Calculated properties

CaMgCu₂As₂ (P2₁/m, No. 11) by HSE06 with spin-orbit coupling -> HSE06 direct–fundamental gap difference including SOC 0.50 eV, HSE06 band gap reduction due to spin-orbit coupling 0.02 eV
GaMoO₃ (P1̄, No. 2) by DFT-r2SCAN -> magnetic moment 0.0 Bohr magnetons per atom
SrMnSi2O6 (C2/c), kelvin: 600 by PBEsol+DMFT on the frontier bands at 600 K, paramagnetic -> band gap in the paramagnetic state (frontier-band DMFT) 6.1 eV, long-lived local moment along one axis from paramagnetic DMFT on the frontier bands 5 Bohr magnetons, instantaneous local magnetic moment along one axis from DMFT on the frontier bands 5 Bohr magnetons
full-Heusler Ni₂MnSn by DFT-r2SCAN -> formation enthalpy -0.2 eV per atom [expt.: formation enthalpy = -119 kJ/mol (give or take 0.03, by high-temperature direct reaction calorimetry)]
CoF2·2H2O (C2/m) by r²SCAN+rVV10 -> maximum on-site magnetic moment 2.58 Bohr magnetons, J_s 0.00 T, energetic preference for ferromagnetism over the lowest-lying alternative ordering -2 meV per magnetic atom
KSbSe₂ (C2/c, No. 15) by DFT-HSE06 -> calculated band gap 1.9 eV
La4Ni3O10 (Cmce) by DFT-r2SCAN -> ρ_calc 7.15 g cm⁻³, energy relative to competing phases -3 meV atom⁻¹, E_coh per atom 6.11 eV per atom, total DOS at the Fermi energy 0.11 per eV per atom [expt.: La4Ni3O10 (Fmmm): density = 7.16 g/cm³ (powder, 298 K, from literature cell parameters, X-ray density)]
CaPb2As2 (R-3m) by r²SCAN+rVV10 -> atomic volume 28 Å3/atom
NbTeI3 (P2/c) by r²SCAN+D3 -> formation enthalpy -0.5 eV per atom
Tl₂BeCl₄ (I4̄2m, No. 121) by r²SCAN+rVV10 -> magnetic moment 0.0 Bohr magnetons per atom
BaSmIr (Pnma, No. 62) by DFT-r2SCAN (remark: 4f moments left out) -> magnetic moment 0.0 Bohr magnetons per atom
Ca₂Sn (Pnma, No. 62) by DFT-r2SCAN -> formation enthalpy -0.8 eV per atom
LuNiAs (P6₃/mmc, No. 194) by DFT-r2SCAN -> ρ_calc 9.95 g cm⁻³, energy relative to competing phases 51 meV atom⁻¹, E_coh per atom 5.03 eV per atom, total DOS at the Fermi energy 0.38 per eV per atom
KTiCl₃ (P6₃/mmc, No. 194) by DFT-HSE06 -> calculated min. direct gap 2.59 eV
Tl₂O (R3̄m, No. 166) by rev-vdW-DF2 -> calculated isolated monolayer bandgap 1.02 eV
YRu₂Ge₂ (I4/mmm, No. 139) by DFT-r2SCAN -> ρ_calc 8.21 g cm⁻³, energy relative to competing phases -91 meV atom⁻¹, E_coh per atom 5.60 eV per atom, total DOS at the Fermi energy 0.43 per eV per atom